## AgCuIn4(100) (I422, tetragonal), thickness t = 6.8 Å
PBEsol results
surface energy: 0.65 J/m²

## ordered W0.25Mo0.75S2 (Pmm2, orthorhombic), neutral S-on-Mo antisite defect (site 3 of 3), relative to the pure elements, supercell of 24 atoms
PBE+D3(BJ) results
formation energy: 5.93 eV

## rock-salt CHf(001) (Fm-3m, cubic), thickness t = 11.5 Å
LDA results
remark: doubtful: it includes the strain energy of another functional's geometry
surface energy: 2.14 J/m²
observed: CHf (phase not stated): mean surface energy 2.13 J/m² (1723 K, multiphase equilibrium)

## AlTi(11-20) (P-6m2, hexagonal), thickness t = 5.7 Å
PET-OMAD-S (machine-learned potential) results
surface energy: 1.65 J/m²

## perovskite FeO3Sr, substitutional La on the Sr site, 25% La doping
HSEsol results
net spin moment of the cell: 17 μB
largest spin moment on one atom: 3.817 μB

## ordered GaSe0.5S0.5 (R3m, rhombohedral), substitutional Cd on the Ga site (next to 1 Ga and 3 S), 12.5% Cd doping
PBE+D3 results
remark: doubtful
net spin moment of the cell: 0.282 μB
largest spin moment on one atom: 0.028 μB

## TaNb3Ru4 (Cmmm)
PBE results
volume: 15.9 Å³ per atom

## NbSe8TaTiV (P-1, triclinic)
vdW-DF-C09 results
remark: doubtful: it includes the strain energy of another functional's geometry
energy of mixing from Nb2TiVSe8 and Ta2TiVSe8 in the C2/m structure: -0.198 meV/atom

## ZrTiGe2 (Amm2), (010) surface, 3.9 Å film
LDA results
work function: 4.14 eV

## ordered Sn0.6Ge0.4(100) (P4/mbm, tetragonal), thickness t = 12.0 Å
PBE results
density of states within about 0.2 eV of the Fermi level: 0.452 states/eV per atom

## marcasite-type RuP2 (Pnnm)
PET-OMat-S (machine-learned potential) results
volume: 14.7 Å³ per atom
observed: volume 14.42 Å³/atom (diffraction)

## ordered Cd2Sn0.5Si0.5O4 (C2/m, monoclinic)
PBEsol results
formation energy: -1.53 eV per atom